DFT results

With BEEF-vdW, we obtain for Na2InGaSe4 (100) in I-4 (10.1 Å film) an ionization potential (IP) of 5.57 eV.

Calculations on the (010) surface of Ga2S3 in Cm (7.3 Å film) with DFT-HSE06 (remark: doubtful: the cells may differ in a second way, such as a distortion that only some of them made, so their differences needn't come from the stated change) yield an ionization potential (IP) of 7.06 eV.

With DFT-HSE06, we obtain for a slab model of the (010) surface of silicon(IV) sulfide (about 12 Å thick) an ionization potential (IP) of 7.38 eV.

With DFT-HSE06, we obtain for NaInSi2O6 pyroxene (001) (7.7 Å film) an ionization potential (IP) of 6.65 eV.

With HSEsol, we obtain for the (100) surface of BiInO3 in Pna21 (11.9 Å film) an ionization potential (IP) of 6.85 eV.

Calculations on CsRb2MgBr5 (100) in Immm (5.2 Å film) with DFT-HSE06 yield an ionization potential (IP) of 6.18 eV.

With r2SCAN+D3(BJ), we obtain for a freestanding sheet of Sc2CF2 in R-3m (1 layer) an ionization potential (IP) of 5.06 eV.

Calculations on Ge substituting for B in a sheet of AgBSe2 (1 in 8) with mBEEF yield an ionization potential (IP) of 5.46 eV.

With DFT-r2SCAN, we obtain for Cd3Hg2SeTe4 (100) in Imm2 (6.8 Å film) an ionization potential (IP) of 5.31 eV.

Calculations on KAg3Te2 (100) in C2/m (15.7 Å film) with DFT-PBEsol yield an ionization potential (IP) of 3.83 eV.

With DFT-PBEsol, we obtain for a sheet of TiSn2Pt2Se10 an ionization potential (IP) of 5.53 eV.

Calculations on Na4SnSe4 (001) in P-42_1c (14.5 Å film) with DFT-r2SCAN yield an ionization potential (IP) of 5.90 eV.

Calculations on a sheet of HfTe5 in Cm (2 layers) with r2SCAN+rVV10 yield an ionization potential (IP) of 4.88 eV.

Calculations on SrCa3Ge2 (110) in Pmc2_1 (8.5 Å film) with r2SCAN+D3(BJ)-ATM yield an ionization potential (IP) of 2.48 eV.

With DFT (LDA), we obtain for the (11-20) surface of Rb2YScS4 in P-3m1 (5.9 Å film) an ionization potential (IP) of 4.20 eV.

With SCAN+rVV10, we obtain for KCoCl3 (10-10) in P6_3/mmc (11.8 Å film) an ionization potential (IP) of 5.84 eV.

Calculations on In4NP3 (11-20) in P3m1 (4.0 Å film) with DFT-r2SCAN yield an ionization potential (IP) of 5.63 eV.

With HSEsol, we obtain for YMoN3 (010) in Ama2 (14.4 Å film) an ionization potential (IP) of 5.38 eV.

With DFT (LDA), we obtain for Ba2CN2Br2 (010) in C2/m (4.6 Å film) an ionization potential (IP) of 5.20 eV.

Calculations on ScGaN2 (010) in C2/m (7.7 Å film) with BEEF-vdW (remark: doubtful: the cell's symmetry or starting geometry may have kept it from a lower structure) yield an ionization potential (IP) of 4.37 eV.

Calculations on Cs2SrZn2Se4 (010) in C2/m (8.4 Å film) with DFT-r2SCAN yield an ionization potential (IP) of 4.15 eV.

With HSEsol, we obtain for Mg2Zn3STe4 (11-20) in R3m (8.6 Å film) an ionization potential (IP) of 5.92 eV.

With N12, we obtain for Li2RaSiS4 (100) in I-42m (9.9 Å film) an ionization potential (IP) of 5.62 eV.

With HISS, we obtain for MnSe2O5 (001) in C2/c (7.6 Å film) an ionization potential (IP) of 6.94 eV.

With MS-PBEl, we obtain for a freestanding sheet of Mo5Se9Te in Cm (2 layers) (remark: doubtful) an ionization potential (IP) of 5.31 eV.

With r2SCAN+rVV10, we obtain for a freestanding sheet of SnSSe in C2/c (1 layer) an ionization potential (IP) of 6.63 eV.

With DFT-PBEsol, we obtain for Cu2ZnBr4 (101) in I-42m (10.0 Å film) an ionization potential (IP) of 5.59 eV.

Measurements on the (110) surface of ZnTe (F-43m) find an ionisation energy of 5.75 eV ((110) face). Calculations on zinc-blende ZnTe (110) (17.1 Å film) with HSE06@PBE yield an ionization potential (IP) of 5.62 eV.

With DFT-r2SCAN, we obtain for K2AuCoO4 (010) in Amm2 (8.8 Å film) an ionization potential (IP) of 3.24 eV.

Calculations on a freestanding sheet of NbO2I in Pnma (1 layer) with rev-vdW-DF2 yield an ionization potential (IP) of 5.78 eV.

Calculations on perovskite sodium iron trifluoride (100) (5.7 Å film) with DFT-HSE06 yield an ionization potential (IP) of 5.26 eV.

With DFT-HSE06, we obtain for the (11-20) surface of NaAgCdSe2 in P3m1 (8.7 Å film) an ionization potential (IP) of 5.57 eV.